DFT results

Crystal; Symmetry; Case; Functional; Volume [Å³ per atom]; expt.
La1 Si1 Zn3; I4mm; -; r2SCAN+rVV10; 18.5; -
AgCd2InSe4; Cm; -; r2SCAN+D3(BJ)-ATM; 28.1; -
Ba1 Mn1 Sb1 Sn1; Cmcm; -; r2SCAN meta-GGA; 30.2; -
Au2 Zr1; I4/mmm; -; WC; 18.3; -
K2Na2HfTe4; C222; -; HSE06 hybrid DFT; 43.2; -
ordered Ga0.75Al0.25P0.75Sb0.25; Amm2; -; GFN1-xTB (tight binding); 23.4; -
O6 Pb1 Pt1 Sb1; P312; -; HSE06 hybrid DFT; 13.2; -
Hf1 S4 Se6 Sn4; P3m1; -; r2SCAN+D3(BJ); 24.8; -
Ag1 Al2 Cu1 Te4; I-4; -; optB88-vdW; 30.4; -
Sr2AgZn; P4/mmm; -; r2SCAN meta-GGA; 29.6; -
Cd1 Cs2 S2; Ibam; -; rev-vdW-DF2; 35.5; -
Mg3MoP4; Pmn21; -0.5% uniaxial strain along [100]; r2SCAN meta-GGA; 23.7; -
Bi2 O8 Sb1 V1; I-4; at 10 GPa; DFT (PBEsol); 12.3; -
Ag3 F1 H2; I4/mmm; -; HSE06 hybrid DFT; 13.8; -
RaAuSF; P4/nmm; -; DFT (PBEsol); 21.2; -
Cs3Bi3Te2SSe3; Cm; -; r2SCAN meta-GGA; 36.1; -
barium tellurite; P2_1/m; -; PBEsol+D3(BJ); 17.4; volume 18.76 Å³/atom (diffraction)
VNiSb; F-43m; at 2.5 GPa; DFT (PBEsol); 16.1; -
Ni1 Pt2 Ru3; P4/mmm; -0.75% biaxial strain in the (100) plane; MACE-MPA-0 (machine-learned potential); 13.9; -
Ga3BN3As; P3m1; -; HSE06 hybrid DFT; 12.9; -
Br3 Cl3 Li1 Na5; P1; -; r2SCAN+rVV10; 29.6; -
Ge5 Pb1 Si2; Pmm2; -; DFT-LDA; 22.8; -
As1 In3 S2; Immm; -; SevenNet-0 (machine-learned potential); 23.5; -
Ge1 Mg1 O6 Sc2; P-3m1; -1.6% biaxial strain in the (0001) plane; DFT-LDA; 11.3; -
K1 Na2 P1; Pmmn; +0.75% biaxial strain in the (001) plane; WC; 28.0; -
I1 La1 Pt1; P-3m1; +2.25% biaxial strain in the (0001) plane; rVV10; 33.8; -
Na2Hg2TeSe; C2/m; -; DFT (PBEsol); 29.3; -
W3MoS4O4; Pm; -1% uniaxial strain along [100]; optB88-vdW; 14.8; -
Cd1 Ni4 Sc1; F-43m; -; MACE-MPA-0 (machine-learned potential); 13.6; -
Ca2 Ni1; I4/mcm; -; DFT-LDA; 23.5; -
Ag1 In2 La1 Mg3; P-4m2; -; DFT (PBEsol); 24.4; -
Hf1 Na2 O6 W1; R-3; -; r2SCAN meta-GGA; 12.0; -